We ran DFT-HSE06 on hexagonal NaPuCO5 [No. 194] (+3.6% (11-20) biaxial strain, out-of-plane dimension fixed) and found that its net spin moment is 0.38 μB/atom.
Experiment gives CoFe (Pm-3m) a saturation moment per atom of 2.42 μB (magnetization). We ran DFT (LDA) on CsCl-type CoFe and found that its net spin moment is 2.15 μB/atom.